First-principles data

- C₁₁H₁₀ClCuN₃O₂ (P1̄): r2SCAN+rVV10 spontaneous magnetization 0.042 T
- Ba4NpS6 (R-3c): r2SCAN+rVV10 spontaneous magnetization 0.11 T
- CrAl₁₀ (Fd3̄m): DFT (r2SCAN) spontaneous magnetization 0.073 T, spin polarization at the Fermi level 15 %
- USbSe (P4/nmm): r2SCAN+rVV10 spontaneous magnetization 0.42 T, spin polarization at the Fermi level 74 %; vs lab value: saturation moment per atom 0.56 μB (5 K, spontaneous moment from easy-axis magnetisation)
- Sr5Cu2Zn (I4/mcm): DFT (r2SCAN) spontaneous magnetization 0.010 T, spin polarization at the Fermi level -1 %
- Sc₈RhSn₂ (Immm): DFT (r2SCAN) spontaneous magnetization 0.25 T, spin polarization at the Fermi level 14 %
- KCoTaS₃ (P2₁/m): DFT (r2SCAN) spontaneous magnetization 0.12 T, spin polarization at the Fermi level -27 %
- BaY(BO₃)₂ (R3̄): DFT (r2SCAN) spontaneous magnetization 0.081 T, spin polarization at the Fermi level -100 %
- La₂MgN (R3m): r2SCAN+rVV10 spontaneous magnetization 0.082 T, spin polarization at the Fermi level 20 %
- Mn2Pd5Cu (I4/mmm): DFT (r2SCAN) spontaneous magnetization 0.93 T, spin polarization at the Fermi level -31 %
- Eu₆RuO₁₂ (R3̄): DFT (r2SCAN) spontaneous magnetization 1.66 T, spin polarization at the Fermi level 100 %
- Ni₅RuRh₆ (Cmmm): DFT (r2SCAN) spontaneous magnetization 0.62 T, spin polarization at the Fermi level -30 %
- Fe₇O₄(PO₄)₄ (P1̄): r2SCAN+U spontaneous magnetization 0.13 T
- C₂₆H₂₂MnN₁₂ (P1̄): r2SCAN+rVV10 spontaneous magnetization 0.094 T
- Zr₂MnFe₃ (P6₃/mmc): DFT (r2SCAN) spontaneous magnetization 0.93 T, spin polarization at the Fermi level 3 %
- Na2CeSnCl8 (P2/m): r2SCAN+rVV10 spontaneous magnetization 0.053 T, spin polarization at the Fermi level 46 %